Within PBE+U, SrMnFeF7 (C2) is found to have a formation energy of -3.20 eV per atom.

alpha-WB (I41/amd) (-0.8% biaxial strain in the (001) plane) was studied in r²SCAN, where its strain normal to the (001) plane equals 0.693 %.

wurtzite InSb (P6₃mc, hexagonal) (biaxial ε∥ = -0.8%, (0001) plane) was studied in MACE-MPA-0+D3(BJ) (machine-learned potential), where its volume equals 34.3 Å³ per atom. When unstrained InSb (F-43m) is measured, the volume is 33.85 Å³/atom (diffraction).

Within MACE-MPA-0+D3(BJ) (machine-learned potential), trigonal Mo₃WS₅Se₃ (P3m1, trigonal) (under biaxial strain of +1.6% in the (0001) plane, other dimensions fixed) is found to have an energy relative to the unstrained cell of 8.453 meV/atom and a mean in-plane stress, positive in tension of 4.369 GPa.

Within EAM (force field), monoclinic intermetallic CoAgCu₂ (C2/m, monoclinic) is found to have a shear modulus (Hill average) of 29.60 GPa, a Young's modulus (Hill average) of 82.31 GPa, a Poisson's ratio (Hill average) of 0.391, a longitudinal speed of sound in a polycrystal of 4.243 km/s, a transverse speed of sound in a polycrystal of 1.798 km/s and an elastic Debye temperature of 255.3 K.

Within PBE, rhombohedral Zr₂CSi (R3̄m, rhombohedral) is found to have a density of states within about 0.2 eV of the Fermi level of 0.356 states/eV per atom and a mean Fermi velocity of 5.636 10⁵ m/s.

rhombohedral intermetallic Ni₃Cu₃Sn₂ (R3m, rhombohedral) was studied in PET-OMat-S (machine-learned potential), where its elastic constant C11 equals 214.9 GPa, its elastic constant C12 equals 114.3 GPa, its elastic constant C13 equals 88.28 GPa, its elastic constant C33 equals 232.7 GPa and its elastic constant C44 equals 25.11 GPa.

Within PBE, rhombohedral Ni₃In₂S₂ (nickel indium sulfide) (R3̄m, rhombohedral) is found to have a volume of 16.6 Å³ per atom.

Within PBEsol, monoclinic GeSi₂ (C2/m, monoclinic) (biaxial ε∥ = +3%, (001) plane) is found to have a volume of 21.9 Å³ per atom.

Within PET-OMat-S (machine-learned potential), low cristobalite (SiO₂) (uniaxially strained by -2% along [110]) is found to have a volume of 15.0 Å³ per atom. Experimentally, unstrained SiO2 (P41212) has a volume of 14.27 Å³/atom (296 K, diffraction).

Within PBE, trigonal SnGe₂S₃ (P3m1, trigonal) is found to have a mean electron effective mass of 0.20 electron masses.

Within SevenNet-0 (machine-learned potential), orthorhombic Ta₂O₅ (tantalum oxide) (Cmmm, orthorhombic) (uniaxially strained by +3% along [100]) is found to have an energy relative to the unstrained cell of 9.064 meV/atom and a uniaxial stress, positive in tension of 6.903 GPa.